Task: estimate the rev-vdW-DF2 result for trigonal HfSSe (P3m1).
Answer: theoretical minimum direct band gap 1.598 eV

Q: What does PET-OMat-S (machine-learned potential) give for V2TaNbO8 (C2/m) (+1.5% biaxial strain in the (100) plane)?
A: The E_strain is 4.188 meV per atom and the mean in-plane stress σ_∥ (positive = tensile) is 3.990 GPa.

Experimentally, unstrained BaFeO3 (R3m) has a volume of 13.08 Å³/atom (293 K, diffraction).
Q: What does DFT (PBEsol) give for cubic BaFeO3 (Pm-3m) (+0.5% biaxial strain in the (001) plane)?
A: The cell volume per atom is 11.8 Å³/atom.

Task: estimate the DFT (PBE) result for a nanosheet of MoSeTe (uniaxial ΔL/L_0 = +1.5% along the in-plane direction orthogonal to a shortest lattice vector) (remark: without LO-TO splitting).
Answer: top zone-centre optical mode 313 cm^-1

Q: What does HSEsol give for a nanosheet of MgSnO₂?
A: The theoretical band gap is 3.33 eV.

Task: estimate the PET-OMat-S (machine-learned potential) result for orthorhombic AlMgB₂C₂ (Pmm2).
Answer: formation energy from the elements 0.27 eV atom⁻¹

Q: What does r2SCANh give for NiCdTi2O6 (R3)?
A: The maximum spin magnetic moment on a single atom is 1.708 μ_B.

Q: What does DFT (PBEsol) give for monoclinic NiCrPd₂O₄ (P2/m) (remark: doubtful)?
A: The magnetic moment per atom is 0.49 μB per atom.